DFT results

gold trisulfide [Fdd2, No. 43] was studied in PBEsol, where its formation energy per atom equals 0.02 eV per atom.

Within PBEsol, rock salt stannous telluride [Fm$\bar{3}$m, No. 225] is found to have a Voigt–Reuss–Hill shear modulus of 30.92 GPa, a Young's modulus E in the Hill approximation of 76.21 GPa, a C11 of 137.2 GPa, a C12 of 2.61 GPa, a C44 of 17.26 GPa and a Voigt-Reuss-Hill Poisson ratio ν$_{VRH}$ of 0.232. In experiments on it, the shear modulus is 19.7 GPa (ultrasonic pulse echo), the Young's modulus is 51.2 GPa (ultrasonic pulse echo), the C11 is 109.3 GPa (298 K), the C12 is 7.5 GPa (298 K), the C44 is 11.33 GPa (rock salt, 300 K) and the Poisson's ratio is 0.267 (isotropic average of measured elastic constants).

Zn$_{3}$CdS$_{3}$Se [Amm2, No. 38] was studied in LDA, where its formation energy per atom equals -0.78 eV per atom.

La$_{2}$ScAlO$_{6}$ [P4/mmm, No. 123] (under 1.5 GPa pressure) was studied in PBEsol, where its electron effective mass m* equals 0.55 m₀.

Fe$_{5}$Pt$_{2}$Ni$_{3}$ [P4/mmm, No. 123] was studied in WC, where its average DOS within approximately ±0.2 eV of the Fermi level equals 0.712 states/eV per atom, its spin polarisation in the vicinity of the Fermi level equals -45.37 % and its highest spin moment of any atom equals 2.728 Bohr magnetons.

ordered AlSb$_{0.75}$As$_{0.25}$ [P$\bar{4}$3m, No. 215] was studied in PBEsol (remark: doubtful), where its average electronic part of the relative permittivity equals 11.66 and its zero-frequency electronic refractive index (directional average) equals 3.415.

TaW$_{4}$ [C2/m, No. 12] was studied in PET-OMat-S (machine-learned potential), where its K$_{0}$ equals 273 GPa.

NbW3SSe7 [P3m1] was studied in PBE (remark: doubtful: it includes the strain energy of another functional's geometry), where its formation energy per atom equals -0.63 eV per atom.

Within HSE06@PBE, Li$_{2}$TaNbO$_{6}$ [R3, No. 146] (+2.4% strain applied along the [11$\bar{2}$0] axis) is found to have a theoretical E$_{g}$^dir of 5.414 eV.

Si5C3Ge2 [Imm2] was studied in PBE, where its lattice parameter along the a axis equals 3.158 Å, its b-axis length equals 18.41 Å, its cell parameter along the c axis equals 4.696 Å, its mass density equals 3.913 g/cm³ and its mean nearest-neighbour (NN) spacing equals 2.014 Å.

Within PET-OMat-S+D3(BJ) (machine-learned potential), ordered MoSe$_{0.75}$S$_{1.25}$ [Cm, No. 8] is found to have a cell volume per atom of 18.3 Å³/atom.

alpha-gallium mononitride (under 9 GPa pressure) was studied in GW (G0W0@PBE), where its theoretical energy gap equals 3.23 eV. In experiments on GaN (P63mc) at ambient pressure, the band gap is 3.44 eV (direct).